When unstrained SiC (α, P63mc) is measured, the band gap is 3.03 eV (0 K, indirect). When 27H-SiC (+1% (0001) biaxial strain) is calculated with r2SCAN+D3(BJ)-ATM, the computed band gap is 2.30 eV.
We ran HSE06 on tetragonal Sb2InSn (P4/mmm, tetragonal) ((001)-plane biaxial strain: -3%, cell clamped out of plane) (remark: doubtful: the k-mesh, or the interpolation on it, may be too coarse) and found that its near-Fermi-level density of states (DOS, window half-width ≈ 0.2 eV) is 0.441 states/eV per atom and its average electron speed at the Fermi level is 9.318 10⁵ m/s.
When rhombohedral RbLaS2 (R-3m, rhombohedral) is calculated with GW (G₀W₀@PBEsol), the computed E_g^dir is 3.999 eV.
We ran LDA on rhombohedral CaHfO3 (R-3, rhombohedral) and found that its computed band gap is 4.98 eV.
When tetragonal MoPd3Si2 (P4/mmm, tetragonal) is calculated with SevenNet-l3i5 (machine-learned potential), the E_form is -0.17 eV per atom.
When monoclinic C2MgN2Se2 (P2_1/c, monoclinic) is calculated with HSE06+D3, the computed E_g^dir is 4.443 eV.
When orthorhombic Mg2Al (Pnma, orthorhombic) is calculated with SevenNet-l3i5 (machine-learned potential), the bulk elastic modulus is 42 GPa.
When Chevrel-phase NpMo6Se8 (R-3, rhombohedral) (+1% (0001) biaxial strain) is calculated with PBEsol, the average volume per atom is 19.8 Å³ per atom.
When rhombohedral MgHg3S2Se2 (R-3m, rhombohedral) is calculated with HSE06 (remark: doubtful: it includes the strain energy of another functional's geometry), the E_form is -0.40 eV per atom.
When tetragonal Ta2Co5NiAl4 (I4/mmm, tetragonal) is calculated with r2SCAN, the bulk elastic modulus is 210 GPa.
We ran r2SCAN on trigonal InGa3Al4N8 (P3m1, trigonal) ([0001] axis strained uniaxially by +2.25%) and found that its electron effective mass is 0.32 m₀.
When orthorhombic CoPd5 (Amm2, orthorhombic) is calculated with r2SCAN, the net magnetization is 0.64 Bohr magnetons per atom.
When MoNi3 (Pmmn) is calculated with PBEsol+DMFT, the largest long-lived d-shell local moment in the paramagnetic state is 0.148 μ_B, the max. instantaneous d moment is 1.794 μ_B and the mass enhancement m*/m is 1.341.
When orthorhombic Sr2Cu2CdGe3 (Amm2, orthorhombic) is calculated with PBEsol (remark: without LO-TO splitting), the highest phonon wavenumber at q = 0 (without LO–TO splitting) is 205 1/cm.
We ran PET-OMat-S (machine-learned potential) on trigonal HgAsN (P3m1, trigonal) (remark: doubtful: it relaxed to a cell whose proportions differ from the given one's by over 8%) and found that its elastic stiffness coefficient c11 is 127.0 GPa, its elastic stiffness coefficient c12 is 62.64 GPa, its elastic stiffness coefficient c13 is -1.17 GPa, its elastic stiffness coefficient c33 is 22.05 GPa and its elastic stiffness coefficient c44 is -5.00 GPa.
When tetragonal Zr4Ti4Ag3Hg (I4mm, tetragonal) is calculated with PBEsol, the E_form is -0.10 eV per atom.
We ran PBEsol on tetragonal MoMnIr2 (P4/mmm, tetragonal) and found that its elastic stiffness coefficient c12 is 222.5 GPa, its elastic stiffness coefficient c13 is 222.6 GPa, its elastic stiffness coefficient c33 is 535.8 GPa, its elastic stiffness coefficient c44 is 237.5 GPa, its maximum site-projected spin moment is 1.745 μ_B and its VRH Poisson's ratio is 0.240.
We ran PBEsol on tetragonal RhCo3Ag3Cu (P-4m2, tetragonal) (-2.25% (110) biaxial strain) and found that its lattice strain perpendicular to the (110) planes is 2.570 %.
When trigonal NaCrS2 (P-3m1, trigonal) (lattice fixed to that of NaRhS2) is calculated with LC-ωPBE, the computed band gap is 7.12 eV.
We ran LDA on trigonal Sc4Sb2BiP (P-3m1, trigonal) and found that its near-Fermi-level density of states (DOS, window half-width ≈ 0.2 eV) is 0.260 states/eV per atom.
When cubic Ba2NbIrO6 (Fm-3m, cubic) is calculated with r2SCAN, the E_form is -2.66 eV per atom.
When triclinic C10H11NTe (P-1, triclinic) (4 GPa) is calculated with optPBE-vdW (remark: doubtful), the electron effective mass is 2.46 m₀.
We ran PET-OMat-S (machine-learned potential) on trigonal LaTiNi2Ge2 (P-3m1, trigonal) (+1% (0001) biaxial strain) and found that its E_strain is 2.684 meV atom⁻¹ and its average in-plane stress (tensile positive) is 2.410 GPa.
We ran r2SCAN+rVV10 on rhombohedral Fe6IrSi (R-3m, rhombohedral) (remark: doubtful: it includes the strain energy of another functional's geometry) and found that its E_form is -0.16 eV per atom.
We ran HSE06+D3(BJ) on monoclinic C10H10I4N2Zn (P2_1/c, monoclinic) (remark: doubtful: the cell isn't fully relaxed) and found that its computed band gap is 2.11 eV.
When MnS (F-43m) at ambient pressure is measured, the volume is 21.95 Å³/atom (diffraction). We ran PET-OMat-S (machine-learned potential) on gamma-MnS (P6_3mc, hexagonal) (1 GPa) (remark: not the ground state) and found that its average volume per atom is 22.3 Å³ per atom.
When orthorhombic IrB2 (Pmmn, orthorhombic) is calculated with PET-OMat-S (machine-learned potential), the modulus of rigidity (Hill average) is 66.53 GPa, the E_Hill is 184.2 GPa, the VRH Poisson's ratio is 0.384, the speed of sound (longitudinal, polycrystalline) is 5.340 km/s, the S-wave velocity of the polycrystalline material is 2.316 km/s and the θ_D from the mean sound velocity is 367.2 K.
When orthorhombic MgRuGa (Amm2, orthorhombic) is calculated with PET-MAD-S 1.6 (machine-learned potential), the modulus of rigidity (Hill average) is 70.14 GPa, the E_Hill is 176.4 GPa, the VRH Poisson's ratio is 0.257, the speed of sound (longitudinal, polycrystalline) is 5.413 km/s, the S-wave velocity of the polycrystalline material is 3.094 km/s and the θ_D from the mean sound velocity is 417.5 K.
We ran HISS on Ca3Ag2Al (P4/mmm) and found that its bulk elastic modulus is 35 GPa.
We ran MACE-MPA-0 (machine-learned potential) on tetragonal InO (P4_12_12, tetragonal) and found that its average volume per atom is 23.2 Å³ per atom.
When unstrained NbNi2Al (Heusler, Fm-3m) is measured, the Debye temperature is 300 K. We ran PET-OMat-S (machine-learned potential) on tetragonal NbNi2Al (P4/mmm, tetragonal) (lattice fixed to that of NbPd2Al) and found that its elastic stiffness coefficient c44 is 67.56 GPa, its VRH Poisson's ratio is 0.249, its speed of sound (longitudinal, polycrystalline) is 4.846 km/s, its S-wave velocity of the polycrystalline material is 2.800 km/s and its θ_D from the mean sound velocity is 371.7 K.
We ran r2SCAN on tetragonal Nb7Mo (I4/mmm, tetragonal) and found that its elastic stiffness coefficient c33 is 266.5 GPa, its elastic stiffness coefficient c44 is 6.59 GPa and its VRH Poisson's ratio is 0.460.